First-principles data

r²SCAN+rVV10 run on TlCuThSe3 [Cmcm, #63] finished: E_form = -1.22 eV atom⁻¹
DFT-HSE06 run on CaB6 [Pm-3m, #221] finished: calculated E_g^dir = 0.41 eV, ρ_calc = 2.47 g/cm3, E_compound − E_competing phases = -145 meV per atom [experiment: band gap 1.15 eV (cubic hexaboride, single crystal, ARPES combined with RIXS and x-ray absorption), density 2460 kg/m³ (CaB6 type)]